Calculated properties

Within DFT-PBEsol, Cd3SbBr3 in Pm is found to have a hole mass (harmonic mean over directions) of 0.184 m_e, a shear modulus (Hill average) of 4.93 GPa, a Young's modulus (Hill average) of 12.87 GPa, a Poisson's ratio (Hill average) of 0.305 and a longitudinal speed of sound in a polycrystal of 1.964 km/s.
Within r2SCAN+D3(BJ), β-GaSe (-1% uniaxial strain parallel to [11-20]) is found to have a volume of 24 Å³ per atom. Measurements on unstrained GaSe (P63/mmc) find a volume of 24.24 Å³/atom (diffraction).